First-principles data

Crystal & Symmetry & System & Theory & Remark & Result & experiment \\
\hline
LiCaTiH6 & F-43m & on the lattice of LiSrTiH6 & HSE06 & - & calculated energy gap 0.00 eV & - \\
PtNi6 & C2/m & spins ferromagnetic & WC & - & magnetization M 0.57 μ_B/atom & - \\
cubic ZrO2 & Fm-3m & - & SevenNet-l3i5 (machine-learned potential) & - & lowest optical phonon frequency at Γ (imaginary shown as negative) 212.3 cm^-1 & - \\
Co3In2Te2 & R-3m & - & PET-OMat-S (machine-learned potential) & - & cell volume per atom 19.2 Å3/atom & - \\
CoAl3 & Pm-3m & +1.5% uniaxial strain along [111] & PBEsol & - & unit-cell parameter a 3.768 Å; mass density 4.341 g/cm^3; mean nearest-neighbour distance 2.647 Å; minimum distance from Co to its nearest neighbors 2.647 Å; longest Co bond length in the first coordination shell 2.682 Å & - \\
K2TaNbO6 & P4/mmm & - & HSE06 & - & calculated smallest valence-to-conduction band gap at the same k-point 3.416 eV & - \\
Ba3ZrTi2O9 & Cmm2 & - & PBE & doubtful: it includes the strain energy of another functional's geometry & formation energy per atom -3.14 eV per atom & - \\
IrCo6 & Cmcm & - & PBE & - & density of states within about 0.4 eV of the Fermi energy 1.287 states/eV per atom; spin polarization near the Fermi level -40.81 %; maximum site-projected spin moment 1.768 Bohr magnetons & - \\
ordered HgS0.5Se0.5 & P3m1 & +2.4% biaxial strain in the (0001) plane & MACE-MPA-0 (machine-learned potential) & - & lowest optical phonon frequency at Γ (imaginary shown as negative) 24.77 cm^-1 & - \\
GeZrO3 & Amm2 & on the lattice of GeSnO3 & PW91 & - & hole effective mass (harmonic mean over directions) 0.790 m_0 & - \\
KNaTa2O6 & P4/mmm & - & PBEsol & - & formation energy per atom -2.71 eV per atom & - \\
Sn2PbSi5 & Cm & on the lattice of Sn2GeSi5 & PBEsol & - & calculated energy gap 0.00 eV & - \\
siderite (FeCO3) & R-3c & - & PBEsol & not the ground state & magnetization M 0.00 μ_B/atom & - \\
ordered Ge0.5Si0.5O2 & Cmmm & - & WC & doubtful: it includes the strain energy of another functional's geometry & formation energy per atom -2.24 eV per atom & - \\
cubic SrTiO3 & Pm-3m & at 8 GPa & PET-MAD-S 1.6 (machine-learned potential) & without LO-TO splitting & top zone-centre optical mode 568 cm^-1 & SrTiO3 (cubic perovskite, Pm-3m) at ambient pressure: highest zone-centre phonon = 546.1 cm⁻¹ (single crystal, 300 K, FTIR reflectivity) \\
rubidium tribromide (RbBr3) & I4/mmm & - & PBE & - & density of states within about 0.2 eV of the Fermi energy 1.432 states/eV per atom; Fermi velocity averaged over the Fermi surface 2.562 10⁵ m/s & - \\